First-principles data

Calculations on Pb5 Se6 Zn1 (C2/m) with HISS+SOC yield a theoretical energy gap of 0.8 eV. Calculations on C2 Sb1 Te1 Zr4 (P-6m2) with r2SCAN meta-GGA yield a formation enthalpy of -1.0 eV per atom. With LMBJ, we obtain for ordered Ba0.5Sr0.5HfO3 (Imm2) (remark: doubtful) a hole conductivity effective mass (directional harmonic mean) of 2.646 m0. With DD-r2SCANH, we obtain for Ga2 Se6 Zn3 (R3) (-1% uniaxial strain along [0001]) a theoretical minimum direct energy gap of 2.618 eV. With r2SCAN+D3(BJ), we obtain for Ga2IClBr4 (P1) a formation enthalpy of -1.1 eV per atom. With optB86b-vdW, we obtain for Ga1 Hf4 Si1 (I422) (remark: doubtful: it includes the strain energy of another functional's geometry) a formation enthalpy of -0.6 eV per atom. With DFT (PBEsol), we obtain for Fe1 Mn2 Ti3 (P4/mmm) (+1.5% biaxial strain in the (001) plane) (remark: without LO-TO splitting) a highest-frequency Γ mode without LO–TO splitting of 335 cm-1. With rVV10, we obtain for Mo3 S4 Se4 Ta1 (P3m1) a DOS within ~0.4 eV of EF of 0.226 states/eV per atom, a Hill shear modulus of 30.19 GPa, an E_VRH of 76.12 GPa, an elastic stiffness coefficient c11 of 173.9 GPa, an elastic stiffness coefficient c12 of 52.47 GPa and an elastic stiffness coefficient c13 of 12.53 GPa. With HSE06 hybrid DFT, we obtain for Ca2 S4 Se1 Zn3 (I-4m2) a theoretical energy gap of 3.1 eV. Experiment gives CuAlCl4 (P-42c) an optical gap of 4.39 eV (powder, diffuse reflectance). Calculations on CuAlCl4 (C2) with GW (G0W0@HSE06) yield a theoretical energy gap of 5.5 eV. Calculations on hexagonal-diamond Ge (+4.5% shear strain between [0001] and [11-20]) with GFN1-xTB (tight binding) yield a lowest q = 0 optical phonon frequency ν_opt (minus sign if imaginary) of 48.38 cm-1. Calculations on SrZn2In (F-43m) (on the lattice of SrMg2In) with LDA (VWN) yield a DOS within ~0.2 eV of EF of 0.563 states/eV per atom. With DFT (PBEsol), we obtain for chalcopyrite BeSiN2 (I-42d) (+0.75% biaxial strain in the (100) plane) a ΔE vs. the undeformed cell of 1.092 meV/atom and a half-trace of the in-plane stress tensor (compression negative) of 3.019 GPa. Calculations on Ag2 Ca1 La1 (Fm-3m) with HSE06 hybrid DFT yield a DOS within ~0.2 eV of EF of 0.585 states/eV per atom and a ⟨vF⟩ of 5.714 10⁵ m/s. Calculations on Ge1 Si5 (Cmc21) with DFT (PBEsol) yield a bulk modulus B0 of 78 GPa. Calculations on Rb1 Rh1 Te2 (P-3m1) (on the lattice of KRhTe2) with DFT-LDA yield a theoretical minimum direct energy gap of 0.849 eV. With r2SCAN+D3(BJ), we obtain for C1 N4 Sn2 (Aea2) an ε∞ (isotropic average) of 4.050 and a long-wavelength refractive index n∞ averaged over polarisation directions of 2.012. Calculations on Au1 Ta2 (P4/nmm) with MACE-MPA-0 (machine-learned potential) yield an atomic volume of 18 Å³/atom. Calculations on Al1 Ga2 La1 Sb4 (C2/m) (on the lattice of InGa2AlSb4) with r2SCAN meta-GGA (remark: without LO-TO splitting) yield a highest-frequency Γ mode without LO–TO splitting of 237 cm-1. In the lab, unstrained Al2O3 (R-3c) shows an exciton binding of 0.13 eV (from a model of the critical points, by vacuum ultraviolet spectroscopy). In the lab, unstrained Al2O3 (phase not stated) shows a refractive index of 1.77 (artificial alumina, 99.98% pure). With HSE06+BSE, we obtain for theta-Al2O3 (C2/m) (-2% biaxial strain in the (001) plane) an Eb (lowest direct exciton) of 0.541 eV, a photon energy of the first optically allowed exciton resonance of 6.614 eV and a BSE refractive index at 589 nm of 1.765. With TASK, we obtain for C1 Co2 Ru1 Sc1 (P4/mmm) (-2% biaxial strain in the (001) plane) a net magnetization of 0.2 Bohr magnetons per atom. With TPSS, we obtain for In1 Mg1 Ni2 (P63/mmc) an atomic volume of 15 Å³/atom. With LDA (VWN), we obtain for Rh1 V1 (P2/m) a DOS within ~0.2 eV of EF of 0.753 states/eV per atom. With HSEsol, we obtain for NbMoS3Se (P3m1) (-1.5% uniaxial strain along [11-20]) a theoretical energy gap of 0.0 eV. With PET-OMAD-S (machine-learned potential), we obtain for InAlPAs (P-4m2) (remark: without LO-TO splitting) a highest-frequency Γ mode without LO–TO splitting of 403 cm-1. With HSE12s+SOC, we obtain for Cu1 Ta1 (P-6m2) an elastic-constant Debye temperature TD of 274.1 K. With MS0, we obtain for AgMn2InTe4 (I-42m) a maximum local spin moment of 4.341 μB. Calculations on CuCdGaS3 (Cm) with r2SCAN meta-GGA (remark: doubtful) yield a hole conductivity effective mass (directional harmonic mean) of 0.397 m0. Calculations on Br2 I2 Mo1 O1 (C2/m) with vdW-DF-cx yield a DOS within ~0.2 eV of EF of 0.294 states/eV per atom, a Hill shear modulus of 17.70 GPa, an E_VRH of 43.92 GPa and a νH of 0.241. Calculations on As1 O4 P1 (Cmcm) with DFT (PBEsol) yield an average electron effective mass of 1.15 m0. With r2SCAN meta-GGA, we obtain for perovskite BiInO3 (Pna21) (+1.5% biaxial strain in the (010) plane) a theoretical minimum direct energy gap of 3.615 eV. Calculations on Cu1 In5 Zr1 (P4/mmm) with mBEEF (remark: doubtful: it includes the strain energy of another functional's geometry) yield a formation enthalpy of -0.2 eV per atom.